Calculated properties

[SCAN] Cu3Se2 (space group Cmm2), (001)-plane biaxial strain: -3.6%: calculated band gap = 0.00 eV
[r2SCAN+D3(BJ)] ordered In0.375Ga0.625Se0.75S0.25 (space group P3m1), (0001)-plane biaxial strain: +2%: calculated band gap = 0.82 eV
[LDA] TaHf2S4Se2 (space group P-3m1): calculated band gap = 0.00 eV
[HSE06@PBE] La3LuO6 (space group P3m1): calculated band gap = 5.89 eV
[HSE06@PBE] SrZnSi2O6 (space group C2/c): calculated band gap = 6.15 eV
[BLYP] Sr2CoMnO5 (space group P4/mmm), uniaxial strain ∥ [001]: -1.2%: calculated band gap = 0.00 eV
[B3LYP] TiSiN2O (space group Cc), (010) in-plane biaxial strain of +2.4%, no out-of-plane cell relaxation: calculated band gap = 3.88 eV
[GFN1-xTB (tight binding)] ZrS2 (space group P21/c): calculated band gap = 0.76 eV; vs measured: ZrS2 (1T, P-3m1): band gap = 1.7 eV
[HSE06@PBE] beta-Zr2N2S: calculated band gap = 1.64 eV; vs measured: Zr2N2S (P63/mmc): optical gap = 2.9 eV (film, nanostructure, 99 nm, ellipsometry)
[TASK] InAl2P3 (space group P3m1), at 8 GPa: calculated band gap = 1.88 eV
[LDA] CoFe2 (space group Cmmm): calculated band gap = 0.00 eV
[LAK] hexagonal lanthanum oxysulphide, +4.5% shear, axes [11-20] and [1-100]: calculated band gap = 3.48 eV
[r2SCAN] MnFeCo3Ni3 (space group P-4m2), -3% biaxial strain in the (001) plane: calculated band gap = 0.00 eV
[PBE+SOC] SbNbC2, sheet, +2.4% uniaxial strain in its plane, at right angles to a shortest lattice vector: calculated band gap = 0.70 eV
[GW (G₀W₀@PBE)] ordered Mg0.5Zn0.5S0.5Se0.5 (space group P3m1), (0001)-plane biaxial strain: +3%: calculated band gap = 2.66 eV
[r2SCAN] CaCuP (space group P6_3/mmc), (0001)-plane biaxial strain: -0.75%: calculated band gap = 0.00 eV; vs measured: CaCuP (hexagonal, planar Cu-P sheets, P63/mmc): band gap = 0.9 eV (film, optical transmission and reflection)
[PBE] PbGe3Te4 (space group Cm): calculated band gap = 0.55 eV
[PBEsol] AuZn2 (space group I4/mmm), uniaxial strain ∥ [110]: +0.75%: calculated band gap = 0.00 eV
[PBE] Ge5Si7 (space group P3m1), -1% biaxial strain in the (10-10) plane (remark: doubtful: the gap is so narrow that the bands may be crossed or inverted): calculated band gap = 0.07 eV
[GW (G₀W₀@PBEsol)] MgCdHgSe3 (space group P3m1): calculated band gap = 0.76 eV
[HSE06@PBE] Bi2Te3 (space group R-3m): calculated band gap = 0.53 eV; vs measured: band gap = 0.13 eV (rhombohedral tetradymite, earlier experiments)
[PBE] ordered Sn0.25Si0.75 (space group P-4m2), (110)-plane biaxial strain: +1%: calculated band gap = 0.17 eV
[HSE06] Cd2AsBr (space group P3m1), +1% biaxial strain in the (0001) plane, other dimensions held: calculated band gap = 0.00 eV
[optB88-vdW] Sn2NbSe3Te3 (space group P3m1), lattice fixed to that of Sn2VSe3Te3: calculated band gap = 0.00 eV
[HSE06@PBE] InB5N6 (space group Cm): calculated band gap = 1.88 eV
[LDA] Co9S8 (space group Fm-3m), +1.5% biaxial strain in the (110) plane: calculated band gap = 0.00 eV; vs measured: unstrained Co9S8 (Fm-3m): band gap = 0 eV (metallic, no gap)
[LDA] wurtzite SiGe (space group P63mc), +2% uniaxial strain along [1-100]: calculated band gap = 0.18 eV; vs measured: Si0.5Ge0.5 (alloy, amorphous): optical gap = 1.43 eV (film, hydrogenated a-Si,Ge:H, about 50 at.% Ge, magnetron sputtered, Tauc plot)
[LDA] AlBN2 (space group P-62m): calculated band gap = 2.39 eV
[HSE06@PBE] Cd6S5Se (space group P3m1): calculated band gap = 1.70 eV
[GW (G₀W₀@PBE)] ordered AlP0.8As0.2 (space group I-4): calculated band gap = 2.23 eV
[PBE] Te2MoO9 (space group P4/mmm), at 7.5 GPa: calculated band gap = 0.00 eV
[LDA] ordered Mg0.25Cd0.75Te (space group Cm), (010)-plane biaxial strain: +1.2%: calculated band gap = 0.89 eV